Q: What does PET-OMat-S (machine-learned potential) give for Nb$_{3}$Ru$_{2}$Al$_{7}$ (space group Fmmm)?
A: The shear modulus (Hill average) is 38.36 GPa, the Young's modulus (Hill average) is 106.3 GPa, the Poisson's ratio (Hill average) is 0.385, the longitudinal speed of sound in a polycrystal is 5.914 km/s, the transverse speed of sound in a polycrystal is 2.558 km/s and the elastic Debye temperature is 342.8 K.

Task: estimate the PET-OMat-S (machine-learned potential) result for Li$_{2}$WO$_{3}$ (space group C2/c) (remark: doubtful: it relaxed to a cell whose proportions differ from the given one's by over 8%).
Answer: shear modulus (Hill average) 55.77 GPa, Young's modulus (Hill average) 140.9 GPa, Poisson's ratio (Hill average) 0.263, longitudinal speed of sound in a polycrystal 5.051 km/s, transverse speed of sound in a polycrystal 2.865 km/s and elastic Debye temperature 440.1 K

Q: What does MACE-MPA-0+D3(BJ) (machine-learned potential) give for InGa$_{5}$P$_{6}$ (space group Cm)?
A: The shear modulus (Hill average) is 39.67 GPa and the Young's modulus (Hill average) is 102.8 GPa.

Task: estimate the EAM (force field) result for Ni$_{5}$CuAl$_{6}$ (space group Cmmm).
Answer: shear modulus (Hill average) 20.31 GPa, Young's modulus (Hill average) 56.12 GPa, Poisson's ratio (Hill average) 0.382, longitudinal speed of sound in a polycrystal 4.452 km/s, transverse speed of sound in a polycrystal 1.946 km/s and elastic Debye temperature 275.5 K

Task: estimate the PBE+D3(BJ) result for 1T-hafnium diselenide.
Answer: shear modulus (Hill average) 27.16 GPa, Young's modulus (Hill average) 65.40 GPa, elastic constant C11 120.6 GPa, elastic constant C12 23.60 GPa and elastic constant C13 8.96 GPa

Q: What does PET-OMAD-S (machine-learned potential) give for cubic boron arsenide?
A: The shear modulus (Hill average) is 107.7 GPa, the Young's modulus (Hill average) is 254.7 GPa, the elastic constant C11 is 243.3 GPa, the elastic constant C12 is 78.90 GPa, the elastic constant C44 is 129.1 GPa and the Poisson's ratio (Hill average) is 0.182.
Measurements on it find a shear modulus of 128 GPa (zincblende, single crystal, averaged), a Young's modulus of 388 GPa (cubic, single crystal), a C11 of 285 GPa (zinc blende, single crystal, surface acoustic waves and picosecond ultrasonics), a C12 of 79.5 GPa (cubic, single crystal, 298 K), a C44 of 149 GPa (cubic, single crystal, 298 K) and a Poisson's ratio of 0.22 (cubic).

Q: What does DFT-PBEsol give for ScPtSb (space group F-43m) (on the lattice of ScNiSb)?
A: The shear modulus (Hill average) is 75.25 GPa, the Young's modulus (Hill average) is 203.2 GPa, the elastic constant C11 is 309.6 GPa, the elastic constant C12 is 184.8 GPa and the elastic constant C44 is 85.30 GPa.

Q: What does MACE-MPA-0 (machine-learned potential) give for B$_{4}$Ge (space group R$\bar{3}$m)?
A: The shear modulus (Hill average) is 67.53 GPa, the Young's modulus (Hill average) is 178.4 GPa, the elastic constant C11 is 302.3 GPa, the elastic constant C12 is 149.2 GPa, the elastic constant C13 is 69.72 GPa and the elastic constant C33 is 318.2 GPa.